Calculated properties

| crystal | symmetry | case | method | remark | calculated bandgap energy [eV] | measured |
|---|---|---|---|---|---|---|
| AgNbO3 | Pbcm | - | r²SCAN0 | - | 4.31 | band gap = 2.8 eV (polycrystal, UV-vis absorption) |
| K$_4$Nb$_6$O$_{17}$ | Pna2$_1$ | at the r2SCAN geometry | B3LYP | - | 4.65 | band gap = 3.4 eV (layered structure) |
| β-GaS | P63/mmc | - | RPBE | it relaxed far from the starting structure | 2.03 | band gap = 2.59 eV (beta polytype, hexagonal, 77 K) |
| cubic Sc$_2$O$_3$ | - | at the r2SCAN geometry | r²SCANh | - | 5.38 | band gap = 6.0 eV (cubic) |
| K₃SmAs₂S₈ | C2/c | - | HSE06 | 4f levels left out | 2.91 | band gap = 2.2 eV (UV/vis/NIR spectroscopy) |
| Na3WO4Cl | P4/nmm | on the r2SCAN structure | QSGW | - | 9.22 | - |
| orthoferrite YbFeO$_3$ | - | - | PBE | - | 0.00 | optical gap = 2.1 eV (orthorhombic) |
| hexagonal perovskite Ba$_5$Ta$_4$O$_{15}$ | - | at the r2SCAN geometry | HSE06 with spin-orbit coupling | - | 4.46 | band gap = 3.9 eV (layered perovskite type, powder) |
| Bi$_2$Hg$_3$S$_2$Cl$_8$ | C2/m | - | optB86b-vdW | - | 2.90 | optical gap = 3.26 eV (at an unstated temperature, by optical measurement) |
| cubic Cs$_2$SnBr$_6$ | - | - | HSE06 | - | 2.71 | - |
| B1 HoN | - | at the r2SCAN geometry | r²SCANh | 4f levels left out | 0.95 | HoN (Fm-3m): smallest direct gap = 1.48 eV (film, optical spectroscopy) |
| LaB$_6$ | Pm$\bar{3}$m | - | HSEsol | - | 0.00 | - |
| vysotskite (PdS) | P42/m | - | PBEsol | - | 0.00 | band gap = 1.6 eV |
| rock-salt YbSe | Fm$\bar{3}$m | at the r2SCAN+rVV10 geometry | PBEsol with Hubbard-I f levels | - | 1.10 | band gap = 1.45 eV (upper end of a quoted experimental range) |
| α-Bi2O3 | P21/c | - | revPBE+D3 | - | 2.22 | band gap = 2.85 eV (α, monoclinic) |
| TiS$_3$ | P2$_1$/m | at the r2SCAN+rVV10 geometry | r²SCAN0 | - | 1.98 | band gap = 0.9 eV (77 K, photocurrent spectroscopy) |